aluminum gallium nitride Al5GaN6 in C2/m, #12 | DFT (PBEsol) | volume 8.5 Å³/atom
intermetallic YNi5 in P6/mmm, #191 | DFT (PBEsol) | volume 13.0 Å³/atom; vs observed: volume = 13.65 Å³/atom (diffraction)
ordered In0.375Al0.125Ga0.5As in Pm, #6 | DFT-LDA | volume 24.1 Å³/atom
lutetium orthoaluminate in R-3c, #167 | DFT (PBE) | volume 10.0 Å³/atom
titania in I4/mmm, #139 | MACE-MPA-0 (machine-learned potential) | volume 12.3 Å³/atom; vs observed: TiO2 (P42/mnm): volume = 10.38 Å³/atom (diffraction)
CuAu-I Al0.5Ga0.5As | MACE-MPA-0 (machine-learned potential) | volume 23.6 Å³/atom
vanadium tin sulfide VSn2S6 in C2/m, #12 | PBE+D3(BJ) | volume 20.7 Å³/atom
cadmium zinc sulfide CdZn2S3 in I-4m2, #119 | DFT (PBE) | volume 21.9 Å³/atom
Cu4SeSO10 in Cm, #8 | MACE-MPA-0 (machine-learned potential) | volume 13.0 Å³/atom
Rb2AgInBr6 in Fm-3m | DFT (PBEsol) | volume 32.0 Å³/atom
SrSbSe3 in R-3, #148 | PET-OMat-S+D3(BJ) (machine-learned potential) | volume 31.4 Å³/atom
ordered Sn0.05Ge0.05Si0.9 in Cm, #8 | r2SCAN meta-GGA | volume 20.9 Å³/atom